Computed values

compound & symmetry & case & method & remark & result & measured \\
\hline
Ca$_2$SiS$_4$ & Fddd, #70 & (010) surface plane, film 11.9 angstroms in thickness & HSE06 & - & mean distance to the nearest neighbour 2.309 Å; distance between the film's outermost nuclei 11.65 Å; shortest distance between two atoms 2.113 Å & - \\
Pb$_4$SnSe$_2$STe$_2$ & Amm2, #38 & - & HSE06 & doubtful: it includes the strain energy of another functional's geometry & energy of mixing from Pb4SnSe3Te2 and Pb4SnS3Te2 in the I4mm structure 5.730 meV/atom & - \\
URuSn & P31m, #157 & - & PBEsol & - & density of states within about 0.4 eV of the Fermi level 1.847 states/eV per atom; spin polarisation near the Fermi level 61.55 %; largest spin moment on one atom 1.364 μB & - \\
CaV$_2$O$_6$ & C2/m, #12 & - & PBEsol & - & lattice constant a 10.46 Å; lattice constant b 3.616 Å; lattice constant c 7.165 Å; β of the conventional cell 101.8 ° & a = 10.049, b = 3.671, c = 7.033 Å (powder XRD, on the paper's own axes) \\
In2B2As3Sb & Cm & (010) surface, 9.3 Å film & r2SCAN & - & mean distance to the nearest neighbour 2.241 Å; distance between the film's outermost nuclei 8.523 Å; shortest distance between two atoms 2.016 Å & - \\
CsLiMgS$_2$ & C2/m, #12 & neutral missing sulfur atom (5-fold site), simulation box of 30 atoms & DSH & doubtful & theoretical widest gap near the Fermi level 3.092 eV & - \\
MnPd$_5$ & Amm2, #38 & neutral manganese on the palladium site (site 3 of 3), 36-atom cell, Pd-rich growth conditions & vdW-DF-cx & doubtful: it includes the strain energy of another functional's geometry & formation energy 0.21 eV & - \\
Tl$_2$MnCl$_2$Br$_4$ & I4/mmm, #139 & neutral chlorine on the manganese site, 36-site supercell, all Δμ = 0 relative to the elemental phases & HSE06 & doubtful: it includes the strain energy of another functional's geometry & formation energy 7.62 eV & - \\
MgCd3Se3Te & P3m1 & Br substituting for Se (site 3 of 3), 1 in 12 & PBEsol & - & substitution energy 0.60 eV & - \\
Pt$_{12}$GaSn$_3$ & P4/mmm, #123 & neutral missing platinum atom (site 5 of 5), simulation box of 32 atoms & PBEsol & - & density of states within about 0.4 eV of the Fermi level 0.384 states/eV per atom & - \\
LaZr$_2$Sn & Cmcm, #63 & - & AM05 & doubtful: it includes the strain energy of another functional's geometry & formation energy -0.44 eV/atom & - \\
Co$_2$Al$_5$ & P6$_3$/mmc, #194 & manganese dopant on an aluminum site (next to 6 Al and 6 Co), 1 in every 20 substituted & PBEsol+SOC & - & density of states within about 0.4 eV of the Fermi level 0.355 states/eV per atom; net spin moment of the cell 3.24 μB; largest spin moment on one atom 2.530 μB; largest orbital moment on one atom, in size 0.019 μB & - \\
ordered TaPd$_9$In$_{1.5}$Ga$_{0.5}$ & I4/mmm, #139 & - & r2SCAN & - & density 12.04 g/cm³; mean distance to the nearest neighbour 2.755 Å; lattice constant a 5.596 Å; lattice constant c 23.71 Å; mean distance from Ga to its 12 nearest neighbours 2.817 Å; mean distance from In to its 12 nearest neighbours 2.797 Å & - \\
ordered InP$_{0.25}$As$_{0.75}$ & Pm, #6 & neutral hydrogen in an interstitial position, simulation box of 32 atoms & r2SCAN & - & largest shift of a host atom 0.474 Å & - \\
TiNbCAs & P-3m1, #164 & (11-20) surface plane, film 8.1 angstroms in thickness & r2SCAN & - & mean distance to the nearest neighbour 2.226 Å; distance between the film's outermost nuclei 7.309 Å; shortest distance between two atoms 2.047 Å & - \\
ordered Si$_{0.75}$Ge$_{0.25}$C & Amm2, #38 & - & PET-OMat-S (machine-learned potential) & - & volume 11.4 Å³/atom & - \\
FeCo3PtNi3 & R-3m & - & HSE06 & - & density of states within about 0.4 eV of the Fermi level 0.251 states/eV per atom; spin polarisation near the Fermi level -34.50 %; largest spin moment on one atom 3.366 μB & - \\
Cu$_2$CdSiS$_2$Se$_2$ & C2, #5 & antimony dopant on a cadmium site, 1 in every 4 substituted & r2SCAN & doubtful: the moment doesn't fit the electron count, so bands are partly filled on this k-mesh & net spin moment of the cell 0.778 μB; largest spin moment on one atom 0.258 μB & - \\
AlTa$_2$W$_5$ & Pm, #6 & - & MACE-MPA-0 (machine-learned potential) & - & bulk modulus 274 GPa & - \\
Ru$_7$Ir$_5$ & P3m1, #156 & - & r2SCAN & - & density of states within about 0.4 eV of the Fermi level 0.838 states/eV per atom & - \\
B2 CaHg & - & gallium dopant on a mercury site, 1 in every 16 substituted & PBEsol & - & density of states within about 0.4 eV of the Fermi level 0.579 states/eV per atom & - \\
CdSb$_2$O$_6$ & P-31m, #162 & - & r2SCAN & - & theoretical widest gap near the Fermi level 2.343 eV; theoretical gap between filled and empty levels 2.343 eV & band gap 3.48 eV (powder, diffuse reflectance) \\
KNa$_2$P & Fm-3m, #225 & - & PET-OMat-S (machine-learned potential) & - & bulk modulus 22 GPa & - \\
Mg4ZnS4Te & Cm & - & PBEsol & - & hole mass (harmonic mean over directions) 0.309 m_e & - \\